{"formula": "Bi₅SbSe₃Te₆", "sg": "Cm, #8", "xc": "rVV10", "volume per atom [Å³ per atom]": 34.0}
{"formula": "NbZrCN", "sg": "P3m1, #156", "xc": "rev-vdW-DF2", "remark": "doubtful: it includes the strain energy of another functional's geometry", "enthalpy of formation [eV/atom]": -1.20}
{"formula": "CdClI", "sg": "P21/m", "case": "sheet, 2 layers", "xc": "PBEsol+D3", "electron affinity χ [eV]": 3.84}
{"formula": "CrNbN", "sg": "P4/nmm, #129", "case": "B substituting for N, 1 of 8 replaced", "xc": "r²SCAN+SOC", "electronic density of states near the Fermi level (within about 0.4 eV) [states/eV per atom]": 0.379}
{"formula": "Pt₂YLa₂", "sg": "P4/mbm, #127", "case": "neutral Y antisite on the La site, 30-atom supercell", "xc": "r²SCAN", "electronic density of states near the Fermi level (within about 0.4 eV) [states/eV per atom]": 0.926}
{"formula": "Hf₂CN", "sg": "R3m, #160", "case": "neutral N antisite on the C site, 28-atom supercell", "xc": "r²SCAN", "mean outward relaxation of the nearest neighbours around the defect [Å]": -0.023, "maximum atomic displacement in the host lattice [Å]": 0.024}
{"formula": "Ir₂FeMg", "sg": "P4/mmm, #123", "case": "neutral vacancy on the Ir sublattice, pure-element reservoirs, 32-atom supercell", "xc": "AM05", "remark": "doubtful: it includes the strain energy of another functional's geometry", "E_f [eV]": 2.06}
{"formula": "gallium tantalate", "sg": "I4₁md, #109", "xc": "SOGGA11", "theoretical maximum bandgap in the neighbourhood of the Fermi energy [eV]": 2.790, "theoretical ε(lowest unoccupied) − ε(highest occupied) [eV]": 2.790, "experiment": "GaTaO4 (P2/c): band gap = 4.61 eV (powder, diffuse reflectance)"}
{"formula": "AlPd₉Ti₂", "sg": "P4/mmm, #123", "case": "Sn substituting for Al, 1 of 4 replaced", "xc": "GGA-PBEsol", "ΔE_sub [eV]": 0.48}
{"formula": "NbNi2", "sg": "I4/mmm", "case": "neutral Nb vacancy, 27-atom cell", "xc": "DFT-LDA", "electronic density of states near the Fermi level (within about 0.4 eV) [states/eV per atom]": 0.879}
{"formula": "BiGaIr₂Nb₂", "sg": "Fdd2, #43", "case": "Os substituting for Ir, 1 of 8 replaced", "xc": "r²SCAN", "ΔE_sub [eV]": 1.63}
{"formula": "VScO₃", "sg": "R-3, #148", "case": "(11-20) surface, film thickness 5.1 Å", "xc": "HSE", "highest spin moment of any atom [μ_B]": 2.005}
{"formula": "SrSiAs₂", "case": "(110) surface slab, ≈10-Å-thick layer with the outermost As substituted by P, indices in the ordered crystal's lattice basis", "xc": "HLE16", "ionisation energy [eV]": 5.10}
{"formula": "Ga₃AlIn₆P₄As₆", "sg": "Pm, #6", "xc": "DFT-LDA", "remark": "doubtful: it includes the strain energy of another functional's geometry", "formation energy referenced to the R3m phases of In₃Ga₂P₂As₃ and In₃Al₂P₂As₃ [meV/atom]": -3.445}
{"formula": "SrKBr₃", "sg": "Cmcm, #63", "case": "(110) surface, film thickness 12.6 Å", "xc": "MS-B86bl", "theoretical direct band gap [eV]": 4.704}
{"formula": "Ti2WNb2C5", "sg": "R3m", "xc": "HSE", "electronic density of states near the Fermi level (within about 0.4 eV) [states/eV per atom]": 0.248}